Computed values

GGA-PBEsol run on monoclinic cesium chromium selenide (CsCr₅Se₈) (C2/m), at 1.5 GPa finished: maximum local spin moment = 2.939 μ_B
SOGGA run on hexagonal Fe-Sn compound Fe₃Sn (P6₃/mmc), spins 120° order finished: magnetization M = 0.00 μB/atom [experiment: Fe3Sn (P63/mmc): net moment 1.7 μB/atom (at 2 K, by SQUID magnetometry, on a single crystal)]